- CuNiP$_{2}$Sr (C2): PET-OMat-S (machine-learned potential) bulk modulus 88 GPa
- Li$_{3}$O$_{4}$Ta (Pmn2$_{1}$), at 7.5 GPa: DFT-r2SCAN calculated smallest direct gap 4.529 eV; vs observed: Li3O4Ta (alloy, Fm-3m) at ambient pressure: smallest direct gap = 4.95 eV (diffuse reflectance)
- C$_{16}$H$_{30}$Si$_{2}$ (P$\bar{1}$), at 1.5 GPa: r2SCAN+D4 calculated band gap 3.8 eV
- Co$_{2}$W (C2/m): MS1 density of states within about 0.2 eV of the Fermi level 0.975 states/eV per atom
- AsCaMg$_{2}$Sb (P3m1): r2SCANh volume 26 Å³/atom
- Mn$_{2}$PRh$_{3}$ (P$\bar{3}$m1): PET-OMat-S (machine-learned potential) bulk modulus 165 GPa
- Co$_{2}$PdPt (Pmmm): DFT (LDA) lowest optical phonon at the zone centre (negative if imaginary) 101.0 cm⁻¹
- C$_{3}$Ge$_{3}$PbTa$_{5}$ (P3m1): optB88-vdW density of states within about 0.4 eV of the Fermi level 0.578 states/eV per atom
- CaO$_{6}$PbSn$_{2}$ (Pmm2), at 6 GPa: DFT-PBEsol calculated band gap 1.9 eV
- GaN$_{4}$ (C2/m): DFT-HSE06 calculated band gap 0.0 eV
- Ag$_{6}$Au$_{2}$Bi (Immm): MS-PBEl (remark: doubtful) density of states within about 0.2 eV of the Fermi level 0.254 states/eV per atom
- FeSe$_{2}$Tl (C2/m), -2% uniaxial strain along [010]: DFT-HSE06 (remark: not the ground state; doubtful) volume 26 Å³/atom; vs observed: unstrained FeSe2Tl (C2/m): volume = 25.75 Å³/atom (diffraction)
- CuO$_{2}$Pd (R$\bar{3}$m): PET-OMat-S (machine-learned potential) shear modulus (Hill average) 39.50 GPa, Young's modulus (Hill average) 109.0 GPa, elastic constant C11 168.2 GPa, elastic constant C12 111.9 GPa, elastic constant C13 118.1 GPa, elastic constant C33 448.4 GPa
- SrCuSeF (P4/nmm): DFT-HSE06 calculated smallest direct gap 2.510 eV, median energy of the optical transitions 7.099 eV; vs observed: SrCuSeF (P4/nmm): band gap = 2.8 eV (film, UV-vis-NIR optical transmission)
- GaInO$_{6}$W (P$\bar{3}$1c): DFT-r2SCAN shear modulus (Hill average) 77.20 GPa, Young's modulus (Hill average) 202.7 GPa, elastic constant C11 331.1 GPa, elastic constant C12 158.2 GPa, elastic constant C13 120.6 GPa
- Cu$_{3}$SbSe$_{4}$ (I$\bar{4}$2m): vdW-DF2 volume 26 Å³/atom; vs observed: volume = 22.59 Å³/atom (diffraction)
- Ti2Sn2S5Se3 (P3m1): PET-OMat-S+D3(BJ) (machine-learned potential) shear modulus (Hill average) 21.61 GPa, Young's modulus (Hill average) 55.12 GPa, elastic constant C11 122.3 GPa, elastic constant C12 37.87 GPa, elastic constant C13 16.09 GPa, elastic constant C33 41.84 GPa
- AlCo$_{3}$Ru$_{3}$ (R3m): PBEsol+DMFT (remark: not the ground state) largest lasting moment of a d shell in the paramagnet 0.778 μB, largest instantaneous moment of a d shell 1.651 μB, mass enhancement of the quasiparticles 1.810
- Fe$_{2}$In$_{4}$LuY (Amm2): DFT-PBEsol formation energy -0.2 eV/atom
- chalcopyrite InLiTe$_{2}$: PET-OMAD-S+D3(BJ) (machine-learned potential) shear modulus (Hill average) 9.96 GPa, Young's modulus (Hill average) 26.80 GPa, elastic constant C11 35.76 GPa, elastic constant C12 23.57 GPa, elastic constant C13 25.34 GPa, elastic constant C33 41.69 GPa
- Ge$_{4}$Hf$_{2}$Ni$_{4}$Si (Immm): MACE-MPA-0 (machine-learned potential) formation energy -0.4 eV/atom
- Ti2SiAsTe2 (P-4m2): r2SCAN+D3(BJ) density of states within about 0.2 eV of the Fermi level 0.326 states/eV per atom, shear modulus (Hill average) 38.45 GPa, Young's modulus (Hill average) 93.48 GPa, elastic constant C11 177.7 GPa, elastic constant C12 48.40 GPa, elastic constant C13 22.21 GPa
- Br$_{4}$CrLi$_{2}$ (C2/m): DFT-HSE06 hole mass (harmonic mean over directions) 2.421 m_e, largest spin moment on one atom 3.739 μB
- Ga$_{2}$Li$_{2}$Se$_{3}$Te (C2): PBEsol+D3(BJ) lowest optical phonon at the zone centre (negative if imaginary) 54.22 cm⁻¹
- Pb$_{3}$Se$_{2}$Te$_{2}$Zn (Cmmm): M06-HF (remark: doubtful: the step to a band edge, which was taken from another method's bands, may not hold here) calculated band gap 4.9 eV
- SrCaPd2O6 (Amm2), -2.4% uniaxial strain along [010]: DD-PBE0 calculated smallest direct gap 1.565 eV
- Ni4In3Sn2Sb (P3m1), -3.6% biaxial strain in the (0001) plane, other dimensions held: DFT-r2SCAN density of states within about 0.2 eV of the Fermi level 0.333 states/eV per atom, energy relative to the unstrained cell 39.24 meV/atom, mean in-plane stress, positive in tension -11.44 GPa
- I$_{2}$NbS (C2): PBE0 calculated band gap 2.1 eV
- CdHgMgTe$_{4}$Zn (Pmm2), +2% uniaxial strain along [010]: mBJ mean electron effective mass 0.15 m_e
- CuNiSn$_{8}$ (C222): DFT-PBEsol formation energy -0.1 eV/atom
- Ge$_{2}$PbSi$_{5}$ (Pmm2): DFT (LDA) volume 22 Å³/atom
- Cd$_{2}$HfN$_{4}$Zr (P2/m): HISS+SOC calculated smallest direct gap 3.785 eV, shear modulus (Hill average) 81.29 GPa, Young's modulus (Hill average) 215.5 GPa, Poisson's ratio (Hill average) 0.326, longitudinal speed of sound in a polycrystal 5.878 km/s, transverse speed of sound in a polycrystal 2.989 km/s